{"compound": "monoclinic Hg8S6TeSe", "space_group": "Cm, no. 8", "method": "DFT (PBEsol)", "V/N [Å³ per atom]": 27}
{"compound": "tetragonal Ti3Rh2Pd", "space_group": "P4/mmm, no. 123", "method": "DFT (r2SCAN)", "lattice parameter a [angstrom]": 2.935, "length of lattice vector c [angstrom]": 10.44, "ρ_calc [g cm⁻³]": 8.412, "average nearest-neighbor distance ⟨d_NN⟩ [angstrom]": 2.687, "shortest nearest-neighbor distance [angstrom]": 2.640}
{"compound": "Mg2Pd2In3", "space_group": "C2/m", "system": "(100) surface, 9.1 Å film", "method": "MS1", "DOS near E_F (about ±0.2 eV) [states/eV per atom]": 0.372}
{"compound": "tetragonal CaMnIrGe2", "space_group": "I-4m2, no. 119", "system": "(1 0 0) slab, thickness t = 4.0 Å", "method": "PET-OMat-S (machine-learned potential)", "surface energy γ [J/m²]": 1.1}
{"compound": "monoclinic RhAgTe4", "space_group": "P2/m, no. 10", "method": "MVS", "DOS near E_F (about ±0.2 eV) [states/eV per atom]": 0.301}
{"compound": "orthorhombic CaVO3", "space_group": "Pnma", "system": "(100) surface, 10.6 Å film", "method": "r2SCAN+D3(BJ)", "DOS near E_F (about ±0.4 eV) [states/eV per atom]": 0.199, "spin polarization near E_F [%]": 95.45, "largest single-site spin moment (m_max) [Bohr magnetons]": 1.244}
{"compound": "tetragonal Y4Ag", "space_group": "I4/mmm, no. 139", "system": "(1 0 1) slab, thickness t = 3.5 Å", "method": "WC", "work function Φ [eV]": 2.4}
{"compound": "hexagonal Ni2Si", "space_group": "P-62m, no. 189", "method": "r2SCAN+rVV10", "remark": "doubtful: the average over energy may be far from the value at the Fermi level itself, and can even change the other way", "DOS near E_F (about ±0.4 eV) [states/eV per atom]": 0.402}
{"compound": "trigonal FeCo4Ni", "space_group": "P3m1, no. 156", "method": "DFT (PBEsol)", "polycrystalline transverse sound velocity [km s⁻¹]": 3.052, "θ_D from elastic constants [K]": 465.1}
{"compound": "1T-TaS2", "space_group": "P-3m1, no. 164", "system": "two-dimensional crystal, 5L", "measured": "TaS2 (P-3m1): work function = 5.2 eV", "method": "vdW-DF-cx", "work function Φ [eV]": 5.2}
{"compound": "tetragonal MgSc4Ag", "space_group": "P4/mmm, no. 123", "system": "(1 1 0) slab, thickness t = 9.2 Å", "method": "DFT (r2SCAN)", "work function Φ [eV]": 3.2}
{"compound": "Cu2InAlS3Te", "space_group": "P1", "method": "PET-OMat-S (machine-learned potential)", "V/N [Å³ per atom]": 22}